First-principles data

Calculations on Li2NiO2 in Immm with HSEsol yield a calculated smallest direct gap of 4.041 eV.
Calculations on orthorhombic KBiHf2O6 in Amm2, #38 with GW (G₀W₀@PBEsol) yield a calculated smallest direct gap of 5.287 eV.
With PBE0, we obtain for monoclinic In4AlP4As in Cm, #8 (at the lattice parameters of In4AlP4Sb) a calculated smallest direct gap of 1.695 eV.
With HSE06@PBE, we obtain for Sr2HfZrO6 in I4/m (-0.5% biaxial strain in the (001) plane) a calculated smallest direct gap of 5.732 eV.
With LDA (VWN), we obtain for CaCo2Se4 in Fd-3m a calculated smallest direct gap of 0.517 eV.
Calculations on Ag3AuI4 in P3m1 (-1% biaxial strain in the (0001) plane) with PBE+D3(BJ) yield a calculated smallest direct gap of 0.947 eV.
With HSE06@PBE, we obtain for trigonal NaAu3Se2 in P-3m1, #164 a calculated smallest direct gap of 1.787 eV.
Calculations on a 2D slab of Sb2Te3 (uniaxial ε = -0.8% along the shortest lattice translation) with DFT (PBEsol) yield a calculated smallest direct gap of 0.830 eV.
Calculations on orthorhombic Ba2LaTaO6 in Amm2, #38 with DFT (PBEsol) yield a calculated smallest direct gap of 2.636 eV.
Calculations on orthorhombic BPS4 in I222, #23 (+3.6% equibiaxial strain in (001)) with rev-vdW-DF2 yield a calculated smallest direct gap of 1.879 eV. When unstrained BPS4 (alloy, Ibam) is measured, the band gap is 3.3 eV (UV-vis-NIR spectroscopy).
With PBE+D3(BJ), we obtain for trigonal WMoS2Se2 in P3m1, #156 (+2% uniaxial strain parallel to [11-20]) (remark: doubtful: the gap is so narrow that the bands may be crossed or inverted) a calculated smallest direct gap of 0.605 eV. In experiments on WMoS2Se2 (alloy, P63/mmc), the optical gap is 1.74 eV (nanostructure, UV-Vis absorbance).
Calculations on As4S3Te3 in R3m with r²SCAN+rVV10 yield a calculated smallest direct gap of 0.350 eV.